{"formula": "CoAg", "sg": "Pm-3m", "xc": "GGA-PBE", "net magnetization [Bohr magnetons per atom]": 0.8}
{"formula": "rock-salt BaSe", "case": "at 0.5 gigapascals", "xc": "PET-OMat-S (machine-learned potential)", "cell volume per atom [Å³ per atom]": 37, "measured": "BaSe (Fm-3m) at ambient pressure: volume 35.94 Å³/atom (diffraction)"}
{"formula": "wurtzite BP", "case": "under biaxial strain of -1% in the (0001) plane", "xc": "GGA-PBE", "theoretical VBM–CBM gap [eV]": 0.9, "measured": "unstrained BP (zinc blende, F-43m): band gap 1.97 eV (single crystal, 298 K, indirect, electroluminescence)"}
{"formula": "NbSnS2Se2", "sg": "P-6m2", "case": "at 6 gigapascals", "xc": "PBE+D3(BJ)", "a [Å]": 3.429, "c lattice constant [Å]": 11.39, "mass per unit volume [g/cc]": 6.208, "mean nearest-neighbour distance [Å]": 2.570}
{"formula": "Ti2Sn2S7Se", "sg": "P3m1", "case": "+1.2% uniaxial strain along [1-100]", "xc": "PBE+D3(BJ)", "cell volume per atom [Å³ per atom]": 21}
{"formula": "PdCo2RuGe2", "sg": "P-6m2", "case": "at 10 gigapascals", "xc": "GGA-PBE", "cell volume per atom [Å³ per atom]": 13}
{"formula": "KInS2", "sg": "R-3m", "case": "+1.5% biaxial strain in the (0001) plane", "xc": "GGA-PBEsol", "static dielectric constant ε_0": 14}
{"formula": "HfSn2S3Se3", "sg": "Cm", "xc": "rev-vdW-DF2", "theoretical lowest direct band-gap energy E_dir [eV]": 0.628}
{"formula": "Al2AsP", "sg": "P-4m2", "case": "ε_[001] = -3%, uniaxial", "xc": "PBE0@PBE", "theoretical lowest direct band-gap energy E_dir [eV]": 2.475}
{"formula": "cubic Ag2O", "xc": "PBE+D3", "remark": "without LO-TO splitting", "highest-frequency Γ mode without LO–TO splitting [1/cm]": 516, "measured": "highest zone-centre phonon 540 cm⁻¹ (powder, 300 K, far-infrared absorption)"}
{"formula": "Suzuki phase Li6MgF8", "case": "under biaxial strain of +1% in the (110) plane", "xc": "PBEsol+D3", "remark": "doubtful", "direction-averaged hole mass m_h (harmonic mean) [m_0]": 3.211}
{"formula": "InGa2AlSb4", "sg": "Pmm2", "case": "-2.4% biaxial strain in the (001) plane, other dimensions held", "xc": "r²SCAN", "elastic strain energy [meV per atom]": 13.59, "mean in-plane stress σ_∥ (positive = tensile) [GPa]": -3.139}